Relaxed structures from a DFT study of ZnO (P63mc) with Sb on 6.25% of the Zn sites (2.6×10²¹ cm⁻³); periodic array of neutral dopants, at the undoped r2SCAN lattice

They can include metastable forms, forms that only their symmetry keeps from distorting, and reference structures, such as a clean host or a free molecule. Many lattices were held, and may come from another functional.

A doped cell (Zn15SbO16), relaxed in r2SCAN on the undoped crystal's lattice:
{"group": "P3m1", "cell": {"a": 6.471, "c": 10.423}, "sites": [["O", "1b", "1/3", "2/3", 0.4318], ["O", "1b", "1/3", "2/3", 0.9382], ["O", "1c", "2/3", "1/3", 0.2277], ["O", "1c", "2/3", "1/3", 0.6848], ["O", "3d", 0.165, 0.33, 0.184], ["O", "3d", 0.1692, 0.3384, 0.6872], ["O", "3d", 0.3245, 0.1622, 0.9256], ["O", "3d", 0.3278, 0.1639, 0.4449], ["Sb", "1c", "2/3", "1/3", 0.0105], ["Zn", "1b", "1/3", "2/3", 0.2437], ["Zn", "1b", "1/3", "2/3", 0.7483], ["Zn", "1c", "2/3", "1/3", 0.4916], ["Zn", "3d", 0.1671, 0.3342, 0.9963], ["Zn", "3d", 0.17, 0.34, 0.4981], ["Zn", "3d", 0.32, 0.16, 0.258], ["Zn", "3d", 0.3316, 0.1658, 0.7324]]}
